First-principles data

HSE06@PBE gives ordered In₀.₅Ga₀.₅Se (space group P6̄m2) (at the lattice parameters of InGaS₂) a theoretical electronic band gap of 1.30 eV.
r2SCAN predicts that fcc Ru has an elastic modulus C44 of 258.2 GPa, a Poisson's ratio (Voigt–Reuss–Hill average) of 0.254, a v_L (polycrystal) of 6.913 km/s, a polycrystalline transverse sound velocity of 3.967 km/s and a Debye temperature from elastic constants of 550.2 K. Measurements on Ru (P63/mmc) find a transverse speed of sound of 3.93 km/s (single crystal, 295 K). Measurements on Ru (hcp, P63/mmc) find a Poisson's ratio of 0.25 (298 K, annealed) and a longitudinal speed of sound of 6530 m/s, or 6.53 km/s (293 K). Measurements on Ru (hexagonal, P63/mmc) find a Debye temperature of 600 K.
rSCAN gives a two-dimensional structure of FH₃O a theoretical minimum direct band gap of 7.951 eV.
PBE predicts that a two-dimensional structure of Bi₂Te₄Zn has an average nearest-neighbor distance of 3.004 Å, a separation of the outermost nuclei along the surface normal of 10.83 Å, a lattice constant a of 4.346 Å and an average distance from the Zn site to its 6 nearest neighbors of 2.934 Å.